Q: What does r2SCAN give for MgAu<sub>3</sub> (Pm-3m, No. 221)?
A: The net spin moment is 0.00 μ_B/atom.

Q: What does r2SCAN+rVV10 give for Eu3PI3 (P21/m) (remark: the magnetic order is undecided)?
A: The net spin moment is 3.00 μ_B/atom.

Q: What does r2SCAN give for MgMn<sub>6</sub>In<sub>2</sub>Ga<sub>2</sub>Sn<sub>2</sub> (P6/mmm, No. 191)?
A: The net spin moment is 0.00 μ_B/atom.

Q: What does PBE give for vacancy-ordered double perovskite Rb2TeI6 (P4/mnc)?
A: The net spin moment is 0.00 μ_B/atom.

Q: What does r2SCAN+rVV10 give for Tl2GeBr6 (Fm-3m)?
A: The net spin moment is 0.00 μ_B/atom.

Task: estimate the r2SCAN result for Y<sub>3</sub>GaI<sub>3</sub> (P-31m, No. 162).
Answer: net spin moment 0.00 μ_B/atom

Task: estimate the r2SCAN+rVV10 result for Tl5InS3 (P3).
Answer: net spin moment 0.00 μ_B/atom

Q: What does r2SCAN+rVV10 give for K2NiF4-type Sr<sub>2</sub>HfO<sub>4</sub>?
A: The net spin moment is 0.00 μ_B/atom.

Q: What does r2SCAN give for K<sub>2</sub>LiScSb<sub>2</sub> (Ibam, No. 72)?
A: The net spin moment is 0.00 μ_B/atom.

In experiments on Sr2CoSi2O7 (P-421m), the saturation moment per atom is 0.2917 μB (single crystal, in a saturating field, 2 K, high-field magnetization up to 32 T).
Task: estimate the r2SCAN+U result for Sr2CoSi2O7 (C2/c).
Answer: net spin moment 0.00 μ_B/atom

Q: What does r2SCAN+rVV10 give for CsIBr (I4/mmm, No. 139)?
A: The net spin moment is 0.00 μ_B/atom.

Task: estimate the HSE06 result for SrCdO₂ (R3̄m).
Answer: net spin moment 0.00 μ_B/atom